First-principles data

According to DFT-PBEsol, tetragonal In3O4I (space group P4/mmm) has a mean atomic volume of 16.5 A^3/atom.
According to PET-OMat-S (machine-learned potential), SrEu3O4 (space group Pm-3m) has a bulk modulus B of 97 GPa.
Measurements on VFe (Pm-3m) find an ordered moment of 1.14 μB (CsCl type, ordered, for Fe, approximate, derived from sublattice moments of 80% ordered sample). At the DFT-PBE level, B2 VFe shows a N(E) within ~0.2 eV of EF of 1.253 states/eV per atom, an avg. Fermi velocity vF of 2.924 10⁵ m/s, a degree of spin polarisation around EF of 60.38 %, a maximum spin magnetic moment on a single atom of 1.142 μB, an orientationally averaged unscreened plasma frequency of 5.430 eV and a directionally averaged resistivity–mean free path product of 5.827 10⁻¹⁶ Ω m².
According to DFT-r2SCAN, hexagonal cerium yttrium cobalt boride CeYCo6B4 (space group P6/mmm) (remark: doubtful: it includes the strain energy of another functional's geometry) has an E_f of -0.40 eV atom⁻¹.
At the PBE+D3(BJ) level, monoclinic MnC2O6 (space group P21/c) ((001) plane strained biaxially by -2.4%) shows a maximum spin magnetic moment on a single atom of 2.892 μB, an energy relative to the unstrained structure of 1.421 meV per atom and an average in-plane stress (σxx + σyy)/2 (tensile > 0) of -0.422 GPa.
When unstrained SiC (3-layer polytype, F-43m) is measured, the highest zone-centre phonon is 795 cm⁻¹ (Raman). At the non-SCC DFTB (tight binding) level, 2H-SiC (space group P63mc) (-1.5% biaxial strain in the (0001) plane) (remark: without LO-TO splitting) shows a highest phonon wavenumber at q = 0 (without LO–TO splitting) of 881 1/cm.
According to PET-OMat-S (machine-learned potential), tetragonal WSiO4 (space group P4/mmm) (P = 5 GPa) has a mean atomic volume of 9.2 A^3/atom.
According to DFT-r2SCAN, HfSnO4 (space group R-3m) (at 8 GPa) (remark: doubtful) has a relative enthalpy ΔH vs. the I41/a polymorph of 75.59 meV per atom.
At the PET-OMat-S (machine-learned potential) level, trigonal tin silicide SnSi5 (space group P3m1) shows an isotropic shear modulus μ (Hill approximation) of 47.39 GPa, an E_VRH of 117.0 GPa, a C11 of 142.0 GPa, a C12 of 40.44 GPa, a C13 of 35.02 GPa and a C33 of 156.6 GPa.
According to DFT-PBEsol, orthorhombic hafnium zirconium titanium oxide HfZrTi2O8 (space group Pmm2) (P = 7.5 GPa) has a lattice parameter along the a axis of 3.430 Å, a lattice parameter b of 3.460 Å, a c-axis length of 10.07 Å, a crystal density of 6.856 g/cm³, a mean nearest-neighbour distance of 1.975 Å and a shortest Hf nearest-neighbour distance of 2.005 Å.
According to DFT-r2SCAN, La2ScAlO6 (space group I4/m) (+0.8% biaxial strain in the (001) plane) has an electron effective mass of 0.69 m₀.
At the DFT-PBE level, C2SiN4 (space group Cc) (+2.25% shear strain between [010] and [001]) shows a mean nearest-neighbour distance of 1.451 Å, a shortest N nearest-neighbour distance of 1.301 Å and a maximum distance from N to its first-shell neighbors of 1.585 Å.